{"formula": "LiInI₄O₁₂", "sg": "P-1, #2", "xc": "r²SCAN and r²SCAN+rVV10", "electronic permittivity": 3.93, "ionic permittivity": 7.21, "refractive index": 1.98, "birefringence": 0.201, "reflectance below the gap": 0.109, "electronic polarisability [Å³ per formula unit]": 31.3}
{"formula": "cesium silver bismuth bromide (Cs₂AgBiBr₆)", "sg": "Fm-3m, #225", "xc": "r²SCAN and r²SCAN+rVV10", "remark": "has imaginary modes", "electronic permittivity": 4.60, "ionic permittivity": 6.74, "refractive index": 2.15, "birefringence": 0.000, "reflectance below the gap": 0.133, "electronic polarisability [Å³ per formula unit]": 46.2}
{"formula": "CdSO₄·H₂O", "sg": "P2₁/c, #14", "experiment": "refractive index = 1.624 (powder, at 589 nm, middle principal value, grain immersion in white light)", "xc": "HSE06", "electronic permittivity": 2.60, "refractive index": 1.61, "birefringence": 0.061, "reflectance below the gap": 0.055, "electronic polarisability [Å³ per formula unit]": 8.12}
{"formula": "Rh₂NbYSb₂", "sg": "Pmn2₁, #31", "xc": "r2SCAN", "electronic permittivity": 16.8, "ionic permittivity": 6.47, "refractive index": 4.09, "birefringence": 0.032, "reflectance below the gap": 0.369, "electronic polarisability [Å³ per formula unit]": 25.5}
{"formula": "MoGdBa₂O₆", "sg": "C2/m, #12", "xc": "r²SCAN+U and HSE06", "electronic permittivity": 4.63, "ionic permittivity": 33.8, "refractive index": 2.15, "birefringence": 0.021, "reflectance below the gap": 0.133, "electronic polarisability [Å³ per formula unit]": 19.8}
{"formula": "Sr₅P₄", "sg": "Cmce, #64", "xc": "r²SCAN and r²SCAN+rVV10", "electronic permittivity": 7.36, "ionic permittivity": 9.86, "refractive index": 2.71, "birefringence": 0.028, "reflectance below the gap": 0.213, "electronic polarisability [Å³ per formula unit]": 40.2}
{"formula": "LiSbF6", "sg": "R-3", "xc": "HSE06", "electronic permittivity": 1.99, "refractive index": 1.41, "birefringence": 0.001, "reflectance below the gap": 0.029, "electronic polarisability [Å³ per formula unit]": 6.02}
{"formula": "SbSe₂", "sg": "C2/m, #12", "xc": "r²SCAN and r²SCAN+rVV10", "electronic permittivity": 14.3, "ionic permittivity": 107, "refractive index": 3.78, "birefringence": 1.242, "reflectance below the gap": 0.339, "electronic polarisability [Å³ per formula unit]": 16.0}
{"formula": "Bi₄CaS₇", "sg": "Cm, #8", "xc": "r²SCAN and r²SCAN+rVV10", "electronic permittivity": 10.1, "refractive index": 3.18, "birefringence": 0.458, "reflectance below the gap": 0.272, "electronic polarisability [Å³ per formula unit]": 55.2, "highest polar longitudinal frequency [cm-1]": 312}
{"formula": "orthorhombic Y2W3O12", "sg": "Pbcn", "xc": "r2SCAN", "electronic permittivity": 2.65, "ionic permittivity": 3.48, "refractive index": 1.63, "birefringence": 0.020, "reflectance below the gap": 0.057, "electronic polarisability [Å³ per formula unit]": 30.4}
{"formula": "VBaN₂", "sg": "Cmce, #64", "xc": "HSE06", "electronic permittivity": 8.31, "refractive index": 2.88, "birefringence": 0.677, "reflectance below the gap": 0.235, "electronic polarisability [Å³ per formula unit]": 11.2}
{"formula": "VMgCaO₄F", "sg": "C2/c, #15", "xc": "HSE06", "electronic permittivity": 3.06, "refractive index": 1.75, "birefringence": 0.052, "reflectance below the gap": 0.074, "electronic polarisability [Å³ per formula unit]": 9.60}
{"formula": "NaMgAs", "sg": "P4/nmm", "xc": "r2SCAN", "electronic permittivity": 6.67, "ionic permittivity": 9.28, "refractive index": 2.58, "birefringence": 0.256, "reflectance below the gap": 0.195, "electronic polarisability [Å³ per formula unit]": 10.7}
{"formula": "In₃AsTeSe₂", "sg": "Cm, #8", "xc": "r²SCAN and r²SCAN+rVV10", "electronic permittivity": 8.40, "ionic permittivity": 4.63, "refractive index": 2.90, "birefringence": 0.078, "reflectance below the gap": 0.237, "electronic polarisability [Å³ per formula unit]": 36.9}
{"formula": "rubidium germanium bromide (RbGeBr₃)", "sg": "Pna2₁, #33", "xc": "HSE06", "electronic permittivity": 3.93, "refractive index": 1.98, "birefringence": 0.047, "reflectance below the gap": 0.108, "electronic polarisability [Å³ per formula unit]": 20.0}
{"formula": "CuLuSrS₃", "sg": "Cmcm, #63", "xc": "HSE06", "electronic permittivity": 5.65, "refractive index": 2.38, "birefringence": 0.146, "reflectance below the gap": 0.166, "electronic polarisability [Å³ per formula unit]": 18.3}
{"formula": "GaNbO4", "sg": "Pnc2", "xc": "HSE06", "electronic permittivity": 4.73, "refractive index": 2.17, "birefringence": 0.139, "reflectance below the gap": 0.137, "electronic polarisability [Å³ per formula unit]": 8.44}
{"formula": "SrSb₂F₁₂", "sg": "P-1, #2", "xc": "r²SCAN and r²SCAN+rVV10", "electronic permittivity": 2.21, "ionic permittivity": 4.26, "refractive index": 1.48, "birefringence": 0.023, "reflectance below the gap": 0.038, "electronic polarisability [Å³ per formula unit]": 13.4}
{"formula": "NiZnAgF₆", "sg": "C2/c, #15", "xc": "r²SCAN+U and HSE06", "electronic permittivity": 2.89, "ionic permittivity": 3.58, "refractive index": 1.70, "birefringence": 0.122, "reflectance below the gap": 0.067, "electronic polarisability [Å³ per formula unit]": 10.4}
{"formula": "rubidium sulfide (Rb₂S)", "sg": "Pnma, #62", "xc": "HSE06", "electronic permittivity": 3.27, "refractive index": 1.81, "birefringence": 0.011, "reflectance below the gap": 0.083, "electronic polarisability [Å³ per formula unit]": 10.5}
{"formula": "LaCr(PO4)2", "sg": "P-3", "xc": "r²SCAN+U and HSE06", "electronic permittivity": 3.31, "ionic permittivity": 15.6, "refractive index": 1.82, "birefringence": 0.014, "reflectance below the gap": 0.085, "electronic polarisability [Å³ per formula unit]": 14.9}
{"formula": "KYTe₂O₆", "sg": "Pnma, #62", "xc": "r2SCAN", "electronic permittivity": 3.34, "ionic permittivity": 6.09, "refractive index": 1.83, "birefringence": 0.080, "reflectance below the gap": 0.086, "electronic polarisability [Å³ per formula unit]": 18.4}
{"formula": "β-gallium oxyhydroxide", "experiment": "GaO(OH) (orthorhombic, Pnma): refractive index = 1.84", "xc": "r2SCAN", "electronic permittivity": 3.64, "ionic permittivity": 8.23, "refractive index": 1.91, "birefringence": 0.014, "reflectance below the gap": 0.098, "electronic polarisability [Å³ per formula unit]": 3.53}
{"formula": "corundum-type thulium(III) sulfide", "xc": "r2SCAN", "electronic permittivity": 5.62, "ionic permittivity": 9.20, "refractive index": 2.37, "birefringence": 0.016, "reflectance below the gap": 0.165, "electronic polarisability [Å³ per formula unit]": 17.4}
{"formula": "Ca2CdP2", "sg": "Cmc21", "xc": "r2SCAN", "electronic permittivity": 8.31, "ionic permittivity": 8.02, "refractive index": 2.88, "birefringence": 0.054, "reflectance below the gap": 0.235, "electronic polarisability [Å³ per formula unit]": 20.1}
{"formula": "BiSbS₃", "sg": "C2/m, #12", "xc": "HSE06", "electronic permittivity": 11.1, "refractive index": 3.33, "birefringence": 0.464, "reflectance below the gap": 0.289, "electronic polarisability [Å³ per formula unit]": 23.5}
{"formula": "Na₂MnS₂O₈", "sg": "C2/c, #15", "xc": "HSE06", "electronic permittivity": 2.44, "refractive index": 1.56, "birefringence": 0.015, "reflectance below the gap": 0.048, "electronic polarisability [Å³ per formula unit]": 12.3}
{"formula": "MgSr₂Ge₂O₇ melilite", "xc": "HSE06", "electronic permittivity": 2.80, "refractive index": 1.67, "birefringence": 0.027, "reflectance below the gap": 0.063, "electronic polarisability [Å³ per formula unit]": 15.9}
{"formula": "cesium tetraiodozincate (Cs₂ZnI₄)", "sg": "Pnma, #62", "xc": "HSE06", "electronic permittivity": 3.25, "refractive index": 1.80, "birefringence": 0.025, "reflectance below the gap": 0.082, "electronic polarisability [Å³ per formula unit]": 32.4}
{"formula": "Bi₆Ca₄O₁₃", "sg": "Amm2, #38", "xc": "r2SCAN", "electronic permittivity": 4.99, "ionic permittivity": 23.8, "refractive index": 2.23, "birefringence": 0.211, "reflectance below the gap": 0.146, "electronic polarisability [Å³ per formula unit]": 51.1}
{"formula": "SnTiMn₂O₆", "sg": "R3, #146", "xc": "r²SCAN+U and HSE06", "electronic permittivity": 4.70, "ionic permittivity": 18.0, "refractive index": 2.17, "birefringence": 0.053, "reflectance below the gap": 0.136, "electronic polarisability [Å³ per formula unit]": 14.8}
{"formula": "GaInBa₂O₅", "sg": "Imma, #74", "xc": "HSE06", "electronic permittivity": 3.75, "refractive index": 1.94, "birefringence": 0.020, "reflectance below the gap": 0.102, "electronic polarisability [Å³ per formula unit]": 16.2}